{"compound": "TaCo₂B₂", "space_group": "I4/mmm", "method": "SevenNet-l3i5 (machine-learned potential)", "volume [Å³ per atom]": 9.7}
{"compound": "MgTiGa₂", "space_group": "P4/mmm", "method": "MS-B86bl", "volume [Å³ per atom]": 16.5}
{"compound": "CsAu₂RhCl₆", "space_group": "R-3", "system": "at 6 GPa", "method": "r²SCAN", "volume [Å³ per atom]": 23.5}
{"compound": "MnFe₂CuN", "space_group": "P4/mmm", "method": "r²SCAN", "volume [Å³ per atom]": 11.3}
{"compound": "B₄AsP₃", "space_group": "Cm", "method": "PET-OMAD-S (machine-learned potential)", "volume [Å³ per atom]": 12.1}
{"compound": "LiS", "space_group": "P-1", "method": "r²SCAN", "volume [Å³ per atom]": 17.9}
{"compound": "TiSiO₄", "space_group": "F-43m", "method": "DFT-LDA", "volume [Å³ per atom]": 20.3}
{"compound": "LuMoO₄Br", "space_group": "P-1", "system": "-0.8% uniaxial strain along [001]", "method": "GGA-PBEsol", "volume [Å³ per atom]": 16.9}
{"compound": "ZrAlGe", "space_group": "P-62m", "method": "OFR2", "volume [Å³ per atom]": 17.4}
{"compound": "CsClF₆", "space_group": "R-3m", "method": "r2SCAN+rVV10", "volume [Å³ per atom]": 16.9}
{"compound": "PbSi₄C₅", "space_group": "I-4m2", "method": "GFN1-xTB (tight binding)", "volume [Å³ per atom]": 12.3}
{"compound": "Sr₂PdPtH₈", "space_group": "C2/m", "method": "PET-MAD-S 1.6 (machine-learned potential)", "volume [Å³ per atom]": 12.2}
{"compound": "LaYO₂H₂", "space_group": "P-4m2", "system": "1 + 1 superlattice", "method": "r²SCAN", "volume [Å³ per atom]": 13.7}
{"compound": "MgScNO", "space_group": "P4/mmm", "system": "+2.4% uniaxial strain along [001]", "method": "SCAN", "volume [Å³ per atom]": 10.7}
{"compound": "InGaZnO4", "space_group": "R3m", "system": "-4.5% uniaxial strain along [11-20]", "method": "r2SCAN+D3(BJ)", "volume [Å³ per atom]": 11.4}
{"compound": "In2B2NSb3", "space_group": "P3m1", "method": "r²SCAN", "volume [Å³ per atom]": 21.6}
{"compound": "In₄NPAs₂", "space_group": "I-4", "method": "SG4", "volume [Å³ per atom]": 23.6}
{"compound": "La2ScZn", "space_group": "P4mm", "method": "N12", "volume [Å³ per atom]": 27.5}
{"compound": "NaO₃", "space_group": "Imm2", "method": "r²SCAN", "volume [Å³ per atom]": 12.3, "observed": "volume = 13.33 Å³/atom (diffraction)"}
{"compound": "ScGaO₃", "space_group": "R32", "method": "PET-MAD-S 1.6 (machine-learned potential)", "volume [Å³ per atom]": 10.7}
{"compound": "MgScCu2", "space_group": "Fm-3m", "system": "-1% biaxial strain in the (111) plane", "method": "OFR2", "volume [Å³ per atom]": 15.5}
{"compound": "ordered Sc₀.₂₅Ga₀.₂₅Al₀.₅N", "space_group": "P-42m", "system": "-4.5% uniaxial strain along [001]", "method": "GGA-PBEsol", "volume [Å³ per atom]": 11.5}
{"compound": "Fr₂AgGaF₆", "space_group": "Fm-3m", "system": "-0.75% biaxial strain in the (111) plane", "method": "r²SCAN", "volume [Å³ per atom]": 17.5}
{"compound": "rock-salt SnSe", "space_group": "Fm-3m", "system": "-1.2% uniaxial strain along [110]", "method": "DFT-LDA", "volume [Å³ per atom]": 25.4, "observed": "unstrained SnSe (Fm-3m): volume = 27.27 Å³/atom (diffraction)"}